Computed values

Mg₆ZnS₇ in R3̄m; MACE-MPA-0 (machine-learned potential); cell volume per atom: 17.6 Å^3/atom
Tl3AsS3 in R3m, +1% biaxial strain in the (11-20) plane; PBEsol; cell volume per atom: 26.0 Å^3/atom; vs experiment: unstrained Tl3AsS3 (R3m): volume 26.41 Å³/atom (diffraction)
V₃PtZn₈ in P4/mmm; PBE (remark: not the ground state; doubtful); cell volume per atom: 14.2 Å^3/atom
YInN₂ in P4/mmm; PET-OMAD-S (machine-learned potential); cell volume per atom: 13.6 Å^3/atom
wurtzite CuCl, -1.6% uniaxial deformation along [11̄00]; GFN1-xTB (tight binding); cell volume per atom: 20.8 Å^3/atom; vs experiment: unstrained CuCl (P63mc): volume 21.25 Å³/atom (diffraction)
BaHfP₂ in R3̄m, at a pressure of 1.5 GPa; MACE-MPA-0 (machine-learned potential); cell volume per atom: 24.1 Å^3/atom
Mg₃Bi in Pm3̄m; r²SCAN; cell volume per atom: 23.9 Å^3/atom
ordered Sn₀.₅Si₀.₅C in P4̄m2; PET-OMat-S (machine-learned potential); cell volume per atom: 13.2 Å^3/atom
MgSnN₂ in R3m; WC; cell volume per atom: 14.1 Å^3/atom
B2 PdMg; r²SCAN; cell volume per atom: 15.7 Å^3/atom; vs experiment: volume 15.78 Å³/atom (diffraction)
ordered Sn₀.₀₆₂₅Si₀.₂₅Ge₀.₆₈₇₅ in Pm, biaxially strained by +1% in the (010) plane; GFN1-xTB (tight binding); cell volume per atom: 24.4 Å^3/atom
Ag₂Se in I4/mmm, biaxially strained by +0.5% in the (001) plane; PET-OMat-S (machine-learned potential); cell volume per atom: 22.3 Å^3/atom; vs experiment: unstrained Ag2Se (P212121): volume 19.86 Å³/atom (290 K, diffraction)
TaMoIrCo5 in Amm2; PBE; cell volume per atom: 12.4 Å^3/atom
Co₃Ni₂Si₁₀ in Immm; PBE; cell volume per atom: 12.9 Å^3/atom
HfWO₅ in Pm, biaxially strained by +3% in the (100) plane; CHGNet 0.3.0 (machine-learned potential); cell volume per atom: 14.8 Å^3/atom
HfZr₂S₆ in P3̄m1; PBEsol; cell volume per atom: 18.3 Å^3/atom
cubic CaZrO3 in Pm-3m; WC; cell volume per atom: 13.8 Å^3/atom; vs experiment: volume 12.99 Å³/atom (diffraction)
ordered Si₀.₅Ge₀.₅ in P3̄m1; r²SCAN+rVV10; cell volume per atom: 21.3 Å^3/atom
SnMoS₄ in P6̄m2, biaxially strained by -1% in the (0001) plane; LDA; cell volume per atom: 18.5 Å^3/atom
CrP in I4/mmm; LDA; cell volume per atom: 12.9 Å^3/atom; vs experiment: CrP (Pnma): volume 12.47 Å³/atom (diffraction)
WMoS₂Se₂ in P3m1; rev-vdW-DF2; cell volume per atom: 19.4 Å^3/atom
Na₃TaS₄ in P4̄3m; r²SCAN; cell volume per atom: 40.9 Å^3/atom
La₃Ti₂AlO₉ in P4/mmm, biaxially strained by +2% in the (100) plane; PET-MAD-S 1.6 (machine-learned potential); cell volume per atom: 12.0 Å^3/atom
NaScRu₂O₆ in I4̄2m; r²SCAN; cell volume per atom: 11.0 Å^3/atom